Calculated properties

crystal & symmetry & system & theory & mean atomic volume [Å³ per atom] & observed \\
\hline
CaIr2O5 & P21/m & - & r²SCAN & 11.4 & - \\
AuAlWO$_{6}$ & P222, #16 & - & r²SCAN & 11.2 & - \\
In$_{2}$CrO$_{3}$ & P$\bar{3}$, #147 & - & r2SCAN+U & 14.2 & - \\
BaCa2MnPHF4 & R-3m & - & r²SCAN & 16.9 & - \\
KBaLaTi2ReO9 & Cm & - & r2SCAN+U & 12.8 & - \\
Sr$_{2}$NiGa$_{5}$Si & Cmcm, #63 & - & r²SCAN & 20.1 & - \\
Mn2SnGe & P-1 & - & r²SCAN & 18.0 & - \\
Cu$_{4}$CrSe$_{5}$ & P$\bar{3}$m1, #164 & - & r2SCAN+rVV10 & 19.5 & - \\
InRhTiO$_{5}$ & P2$_{1}$/c, #14 & - & r²SCAN & 11.2 & - \\
MnF2 & Fd-3m & - & r2SCAN+U & 32.2 & MnF2 (P42/mnm): volume = 13.11 Å³/atom (diffraction) \\
AuMoN & P4mm, #99 & - & r²SCAN & 13.6 & - \\
NiIn$_{2}$O$_{5}$ & Cmcm, #63 & - & r2SCAN+U & 11.4 & - \\
MnAl$_{2}$Sn & P4/mmm, #123 & - & r²SCAN & 17.9 & - \\
Mn2C & Pbcn & - & r²SCAN & 10.5 & - \\
SbTe$_{2}$ & P$\bar{3}$, #147 & NM calculation & r2SCAN+rVV10 & 33.9 & - \\
La$_{2}$TiAu$_{4}$O$_{2}$ & I4/mmm, #139 & - & r²SCAN & 18.0 & - \\
Ga$_{6}$Se & Pmna, #53 & - & r²SCAN & 24.6 & - \\
La$_{2}$TbTiO$_{6}$ & Pmmm, #47 & - & r2SCAN+U & 15.5 & - \\
Mn$_{3}$W$_{2}$O$_{8}$ & C2/c, #15 & - & r2SCAN+U & 12.9 & - \\
Zn$_{2}$GaSbSe$_{2}$ & P$\bar{3}$m1, #164 & - & r2SCAN+D4 & 25.2 & - \\
Hf$_{5}$Ti$_{2}$B$_{2}$ & C2/m, #12 & - & r²SCAN & 17.2 & - \\
CuMg$_{4}$V$_{2}$O$_{10}$ & C2/m, #12 & - & HSE & 10.5 & - \\
Zn$_{3}$Sb$_{2}$P$_{4}$ & P2$_{1}$/c, #14 & NM calculation & r2SCAN+rVV10 & 22.8 & - \\
CaPt$_{3}$P$_{2}$F$_{2}$ & C2/m, #12 & - & r²SCAN & 16.1 & - \\